Formula & Space group & System & Method & Remark & Result & experiment \\
\hline
VNb₂TaN₄(11-20) slab & P3m1 & thickness t = 5.8 Å & r2SCAN & - & work function 4.10 eV & - \\
Cr₂FeKO₈ & C2/m & neutral point defect Feᵢ, periodic cell with 36 atoms & r²SCAN+rVV10 & not the ground state & net spin magnetic moment per cell 19 μB; maximum spin magnetic moment on a single atom 3.844 μB & - \\
Fe₄TaHf₅ & P4/mmm & - & r2SCAN & - & a-axis length 3.130 Å; lattice parameter c 16.54 Å; mass per unit volume 13.29 g/cm³; mean nearest-neighbour distance 2.735 Å; smallest interatomic separation 2.702 Å & - \\
SnZrS₄ & P2₁ & - & r2SCAN & - & a-axis length 6.356 Å; b lattice parameter 6.098 Å; lattice parameter c 6.870 Å & - \\
GaAlCu₂SeTe₃ & Cm & - & r2SCAN & - & mass per unit volume 5.476 g/cm³; mean nearest-neighbour distance 2.492 Å; a-axis length 11.78 Å; b lattice parameter 8.424 Å; lattice parameter c 8.383 Å; lattice parameter β (conventional cell) 90.37 ° & - \\
TaV5C6 & C2/m & - & PET-OMAD-S (machine-learned potential) & - & wavenumber of the lowest-lying optical phonon at the Brillouin zone centre (negative if imaginary) 70.21 cm-1 & - \\
TiTaNbHfC₄ & P-1 & - & HSE12+SOC & - & calculated energy band gap 0.00 eV & - \\
NiFeAs & P-62m & point defect Pt_Ni, 1 out of 9 & PBEsol & not the ground state & substitution energy 0.88 eV & - \\
SnGe11 & C222 & neutral Ge vacancy (site 5 of 5), 24-atom cell, Sn-rich & revTPSS & doubtful: it includes the strain energy of another functional's geometry & defect formation energy 2.08 eV & - \\
Ga₅Mn₂(100) slab & P4/mbm & thickness t = 4.3 Å & r2SCAN & - & electronic density of states near the Fermi level (within about 0.2 eV) 0.616 states/eV per atom; spin polarization P close to the Fermi level -18.94 %; maximum spin magnetic moment on a single atom 3.163 μB & - \\
cubic perovskite TiSrO₃ & - & point defect Y_Ti, 1 out of 8 & r²SCAN+rVV10 & doubtful & net spin magnetic moment per cell 0.333 μB; maximum spin magnetic moment on a single atom 0.032 μB & - \\
AlNiNO(101) slab & P4/nmm & thickness t = 9.4 Å & r2SCAN & - & electronic density of states near the Fermi level (within about 0.2 eV) 0.242 states/eV per atom & - \\
Al₂SrBa₂As₄ & P-1 & neutral point defect Va_Al, periodic cell with 36 atoms & r2SCAN & - & average outward displacement of the defect's nearest neighbors 0.341 Å; largest atomic shift in the host crystal 0.882 Å & - \\
VZr₂S₄Te₂ & - & point defect Cl_Te (next to 2 V and 1 Zr) in a sheet, 1 out of 6 & PBEsol & doubtful & work function 5.32 eV & - \\
Al₄Ga₃InP₈ & R3m & neutral point defect Ga_Al (site 1 of 4), 48-atom cell, chemical potentials of the pure elements & r²SCAN+rVV10 & - & defect formation energy 0.46 eV & - \\
RuMnCaGe₂(100) slab & I-4m2 & thickness t = 8.0 Å & PBEsol & - & magnetization M 0.62 μB/atom & - \\
Ni₂HfSi₂ & I4/mmm & point defect W_Hf, 1 out of 9 & r²SCAN+SOC & - & electronic density of states near the Fermi level (within about 0.4 eV) 0.504 states/eV per atom & - \\
Fe₂CdCaGe₄O₁₂ & C2 & - & PBEsol & - & cell volume per atom 11.9 Å³/atom & - \\
Hf2Si & I4/mcm & Sn substituting for Si, 1 in 8 & HSE06 & - & electronic density of states near the Fermi level (within about 0.4 eV) 0.302 states/eV per atom & - \\
PdMgF₄ & Cmmm & - & r2SCAN & - & formation energy -2.42 eV per atom & - \\
Fe5Pt4Ni7 & Pmmm & - & MACE-MPA-0 (machine-learned potential) & - & formation energy -0.16 eV per atom & - \\
Sn₂CaK₂S₄(100) slab & C2/m & thickness t = 13.0 Å & PBEsol & - & valence band maximum below the vacuum level 4.16 eV & - \\
SiO₂ & P2₁/c & - & non-SCC DFTB (tight binding) & - & cell volume per atom 13.3 Å³/atom & SiO2 (P3121): volume = 12.58 Å³/atom (diffraction) \\
Ag₂GeSeTe₂ & Cmc2₁ & - & HSE06 & - & cell volume per atom 29.5 Å³/atom & - \\